crystal	space group	case	functional	remark	result	experimental value
Y2Ga2Se	R-3m	(11-20) surface, 4.1 Å film	rSCAN	-	near-Fermi-level density of states (DOS, window half-width ≈ 0.2 eV) 0.565 states/eV per atom	-
Mo3S2Se3Te	Cm	-	PET-OMAD-S+D3(BJ) (machine-learned potential)	-	Voigt–Reuss–Hill shear modulus 48.12 GPa; isotropic Young's modulus in the Voigt–Reuss–Hill (VRH) scheme 118.3 GPa; isotropic Poisson ratio (VRH) 0.230	-
AuCu2AlS4	I-42m	Cd_Al, site fraction 1/4	r²SCAN+SOC	doubtful: it includes the strain energy of another functional's geometry	ΔE_sub 2.1 eV	-
V2Te	P4/nmm	-	DFT (r2SCAN)	-	near-Fermi-level density of states (DOS, window half-width ≈ 0.4 eV) 0.765 states/eV per atom	-
KScS2	R-3m	P substituting for S, 1 in 14	r²SCAN+D3(BJ)-ATM	-	ΔE_sub 3.5 eV	-
LiAlO2 (lithium aluminate)	R3m	-	DFT (r2SCAN)	-	average volume per atom 10 Å³ per atom	LiAlO2 (P41212): volume 10.52 Å³/atom (diffraction)
Sc2Ir3Zn (10-10)	P-3m1	thickness t = 11.5 Å	EV93	-	work function φ 3.3 eV	-
Co2AlSi (110)	P4/mmm	thickness t = 3.8 Å	DFT-PBEsol	-	⟨dNN⟩ 2.374 Å; film thickness (nucleus to nucleus) 1.996 Å; shortest interatomic distance 2.323 Å	-